Computed values

When cubic perovskite cesium cadmium tribromide [Pm3̄m] is calculated with PBEsol+D3(BJ) (remark: doubtful: it includes the strain energy of another functional's geometry), the E_f is -1.5 eV per atom. Experiment gives CsCdBr3 (P63/mmc) a formation enthalpy of -743 kJ/mol (powder, 298.1 K, solution calorimetry).
We ran r2SCAN on S₂SeTeZn₄ [Cm] (superlattice period 1 + 1) and found that its E_f is -0.8 eV per atom.